r2SCAN gives Ta3W13 [Amm2, #38] an a-axis lattice constant of 6.384 Å, a lattice parameter b of 9.033 Å, a unit cell dimension c of 9.040 Å, a density ρ of 18.68 g/cc, a ⟨dNN⟩ of 2.750 Å and a shortest W–X distance (X in the first shell) of 2.732 Å.

HSE06 gives MgHg2Zn3Te6 [Pmm2, #25] (at 1 GPa) an a-axis lattice constant of 4.443 Å, a lattice parameter b of 4.448 Å, a unit cell dimension c of 18.90 Å, a density ρ of 6.166 g/cc, a ⟨dNN⟩ of 2.700 Å and a shortest Te–X distance (X in the first shell) of 2.658 Å.

r2SCAN gives AgGaTe2 [P-4m2] an a-axis lattice constant of 4.336 Å, a unit cell dimension c of 6.531 Å, a density ρ of 5.853 g/cc and a ⟨dNN⟩ of 2.691 Å. In experiments on AgGaTe2 (chalcopyrite, I-42d), the density is 5.96 g/cm³.

r2SCAN gives Ruddlesden–Popper bilayer strontium ruthenate [I4/mmm, #139] (-2% biaxial strain in the (110) plane) an a-axis lattice constant of 3.933 Å, a unit cell dimension c of 19.89 Å, a density ρ of 6.231 g/cc, a ⟨dNN⟩ of 2.094 Å, a shortest Sr–X distance (X in the first shell) of 2.372 Å and a largest Sr–ligand distance in the first coordination shell of 2.844 Å. Experimentally, unstrained Sr3Ru2O7 (I4/mmm) has a = 3.89, c = 20.552 Å (diffraction).

r2SCAN gives AuCu5 [Pmmn, #59] (+1.5% uniaxial strain along [001]) an a-axis lattice constant of 3.595 Å, a lattice parameter b of 7.882 Å, a unit cell dimension c of 5.343 Å, a density ρ of 11.29 g/cc, a ⟨dNN⟩ of 2.548 Å and a shortest Au–X distance (X in the first shell) of 2.629 Å.

r2SCAN gives GeSiC [Ima2, #46] an a-axis lattice constant of 2.587 Å, a lattice parameter b of 5.325 Å, a unit cell dimension c of 11.88 Å, a density ρ of 4.575 g/cc, a ⟨dNN⟩ of 1.873 Å and a shortest Si–X distance (X in the first shell) of 1.921 Å.

HSE06 gives Cd6S5Te [R3] (at 3 GPa) an a-axis lattice constant of 7.232 Å, a unit cell dimension c of 20.42 Å, a density ρ of 5.183 g/cc, a ⟨dNN⟩ of 2.532 Å, a shortest Cd–X distance (X in the first shell) of 2.496 Å and a largest Cd–ligand distance in the first coordination shell of 2.751 Å.

r2SCAN predicts that Sc2Au2Zn3 [C2/m] has an a-axis lattice constant of 9.481 Å, a lattice parameter b of 4.344 Å, a unit cell dimension c of 6.376 Å, a density ρ of 9.166 g/cc, a ⟨dNN⟩ of 2.629 Å and a β (conventional cell) of 110.2 degrees.

PBEsol predicts that CoPtAl2 [P21, #4] (-0.75% uniaxial strain along [100]) has an a-axis lattice constant of 4.679 Å, a lattice parameter b of 4.759 Å, a unit cell dimension c of 4.736 Å, a density ρ of 9.700 g/cc, a ⟨dNN⟩ of 2.428 Å and a shortest Co–X distance (X in the first shell) of 2.407 Å.

HSE06+D3 gives C6H4ClNO2 [P-1, #2] (at 4.5 GPa) an a-axis lattice constant of 3.448 Å, a lattice parameter b of 5.477 Å, a unit cell dimension c of 13.99 Å, a density ρ of 2.028 g/cc, a ⟨dNN⟩ of 1.193 Å and a shortest C–X distance (X in the first shell) of 1.076 Å. As measured, C6H4ClNO2 (P-1) has a = 3.741, b = 5.761, c = 14.737 Å (single crystal, 90 K, single-crystal X-ray diffraction, on the paper's own axes).

HSE06+D3 predicts that p-chloranil (C6Cl4O2) (+1.5% biaxial strain in the (001) plane) has an a-axis lattice constant of 8.828 Å, a lattice parameter b of 5.926 Å, a unit cell dimension c of 8.628 Å, a density ρ of 1.886 g/cc, a ⟨dNN⟩ of 1.413 Å and a shortest Cl–X distance (X in the first shell) of 1.684 Å. Experiment gives C6Cl4O2 (P21/c) a = 8.575, b = 5.69, c = 8.7 Å (single crystal, 100 K, single-crystal X-ray diffraction, on the paper's own axes).

PBEsol gives Nb2Co7 [C2/m, #12] (+0.8% biaxial strain in the (100) plane) an a-axis lattice constant of 4.475 Å, a lattice parameter b of 8.024 Å, a unit cell dimension c of 6.119 Å, a density ρ of 9.476 g/cc, a ⟨dNN⟩ of 2.356 Å and a shortest Co–X distance (X in the first shell) of 2.238 Å. When Nb2Co7 (C2/m) is measured, a = 4.587, b = 8.151, c = 6.222 Å (synchrotron powder X-ray diffraction, on the paper's own axes).

r2SCAN gives Hg7S2Te5 [R3m, #160] (at 1.5 GPa) an a-axis lattice constant of 4.478 Å, a unit cell dimension c of 76.81 Å, a density ρ of 7.865 g/cc, a ⟨dNN⟩ of 2.700 Å, a shortest S–X distance (X in the first shell) of 2.540 Å and a largest S–ligand distance in the first coordination shell of 2.665 Å.

r2SCAN gives WAl8 [I4/mmm, #139] an a-axis lattice constant of 8.693 Å, a unit cell dimension c of 3.721 Å, a density ρ of 4.721 g/cc, a ⟨dNN⟩ of 2.726 Å, a shortest W–X distance (X in the first shell) of 2.721 Å and a largest W–ligand distance in the first coordination shell of 2.831 Å.

r2SCAN gives CaPtGa6 [P4/mmm, #123] (-1% biaxial strain in the (001) plane) an a-axis lattice constant of 4.252 Å, a unit cell dimension c of 8.273 Å, a density ρ of 7.257 g/cc, a ⟨dNN⟩ of 2.615 Å, a shortest Ca–X distance (X in the first shell) of 3.243 Å and a largest Ca–ligand distance in the first coordination shell of 3.439 Å.

r2SCAN gives Ni2Pd4Cu3Sn3 [P3m1, #156] an a-axis lattice constant of 4.369 Å, a unit cell dimension c of 10.73 Å, a density ρ of 10.21 g/cc and a ⟨dNN⟩ of 2.584 Å.